hexagonal ordered Hf0.5Zr0.5N (space group P-6m2) | PBE | volume 12 Å³ per atom
CuAu-ordered In0.5Ga0.5Sb | PET-OMat-S+D3(BJ) (machine-learned potential) | volume 32 Å³ per atom
black arsenic | LDA (remark: doubtful: it relaxed to a cell whose proportions differ from the given one's by over 8%) | volume 21 Å³ per atom; vs measured: volume = 22.43 Å³/atom (diffraction)
trigonal In3AlGa2As3Sb3 (space group P31m) | PET-OMat-S (machine-learned potential) | volume 30 Å³ per atom
orthorhombic ordered Ge0.5Si0.5O2 (space group C222_1) | PBEsol | volume 14 Å³ per atom
rhombohedral ScGaAl2O6 (space group R3) | MACE-MPA-0+D3(BJ) (machine-learned potential) | volume 10 Å³ per atom
NbTa (space group Cmmm) | PET-OMAD-S (machine-learned potential) | volume 18 Å³ per atom
Ga3AlN4 (space group P3m1) | PBE | volume 11 Å³ per atom